DFT results

crystal, space group, system, functional, remark, result, experimental value
cubic perovskite SrSiO3, -, -, r²SCAN+rVV10, -, calculated largest energy gap near the Fermi level 3.867 eV; calculated HOMO-LUMO energy gap ΔE_HL 3.867 eV, -
MgCd3SeTe3, Pmm2, "neutral Te vacancy (site 1 of 3), 32-atom cell", GGA-PBEsol, -, calculated largest energy gap near the Fermi level 1.115 eV; calculated HOMO-LUMO energy gap ΔE_HL 1.115 eV, -
MgCdZn2Te4, "Amm2, orthorhombic", -, HSE, -, calculated largest energy gap near the Fermi level 2.059 eV; calculated HOMO-LUMO energy gap ΔE_HL 2.059 eV, -
C3Se2Cl4, "P21/m, monoclinic", "neutral C vacancy defect (VC) (next to 2 C), 36-site supercell", HSE06+D3(BJ), doubtful, calculated largest energy gap near the Fermi level 1.158 eV, -
Si2N2O, "Cmc21, orthorhombic", -, HISS, -, calculated largest energy gap near the Fermi level 7.456 eV; calculated HOMO-LUMO energy gap ΔE_HL 7.456 eV, -
TlO3Cl, "R3m, rhombohedral", -, DFT-LDA, -, calculated largest energy gap near the Fermi level 4.279 eV; calculated HOMO-LUMO energy gap ΔE_HL 4.279 eV, -
MgVI4, -, nanosheet, GGA-PBEsol, -, calculated largest energy gap near the Fermi level 1.098 eV; calculated HOMO-LUMO energy gap ΔE_HL 1.098 eV, -
Al4NP3, "Cm, monoclinic", "Ge substituting for Al (GeAl) (site 3 of 4), 1 out of 16", optB88-vdW, -, calculated largest energy gap near the Fermi level 0.532 eV; calculated HOMO-LUMO energy gap ΔE_HL 0.000 eV, -
6H-ZnS, P63mc, "Se substituting for S (site 1 of 3), 1 in 24", PBE0, -, calculated largest energy gap near the Fermi level 3.913 eV; calculated HOMO-LUMO energy gap ΔE_HL 3.913 eV, "undoped ZnS (6H, P63mc): band gap = 3.84 eV"
RbAg2PS2Se2, "C2, monoclinic", "neutral Se antisite on the S site (SeS), 32-site supercell", optB86b-vdW, -, calculated largest energy gap near the Fermi level 0.854 eV; calculated HOMO-LUMO energy gap ΔE_HL 0.854 eV, -
GaAlBN3, "P21, monoclinic", "Ge substituting for B (GeB), 1 out of 6", HSE, -, calculated largest energy gap near the Fermi level 3.148 eV; calculated HOMO-LUMO energy gap ΔE_HL 0.830 eV; cell spin magnetic moment 1 Bohr magnetons; largest single-site spin moment (m_max) 0.138 Bohr magnetons, -
MgCd2Zn5O8, "Pm, monoclinic", "neutral Cd vacancy defect (VCd) (site 1 of 2), 32-site supercell", PBE0, doubtful, calculated largest energy gap near the Fermi level 1.452 eV, -
Sc2CF2, "P-3m1, trigonal", "Si substituting for C (SiC), 12.5% Si doping", r²SCAN+D3(BJ), -, calculated largest energy gap near the Fermi level 0.827 eV; calculated HOMO-LUMO energy gap ΔE_HL 0.827 eV, -
hexagonal LaBr3, P63/m, "neutral O interstitial, 24-atom cell", HSE12s, -, calculated largest energy gap near the Fermi level 4.177 eV; calculated HOMO-LUMO energy gap ΔE_HL 4.177 eV, undoped LaBr3 (P63/m): band gap = 5.9 eV
K2P3, "Fddd, orthorhombic", "Sr substituting for K (SrK) (8-fold site), 1 out of 16", GGA-PBEsol, -, calculated largest energy gap near the Fermi level 0.628 eV; calculated HOMO-LUMO energy gap ΔE_HL 0.000 eV, -
wurtz-kesterite Li2ZnSnS4, -, "Au substituting for Zn (AuZn), 25% Au doping", B1WC, -, calculated largest energy gap near the Fermi level 1.693 eV; calculated HOMO-LUMO energy gap ΔE_HL 1.152 eV; cell spin magnetic moment 1 Bohr magnetons; largest single-site spin moment (m_max) 0.299 Bohr magnetons, "undoped Li2ZnSnS4 (Pc): band gap = 2.87 eV (powder, diffuse reflectance)"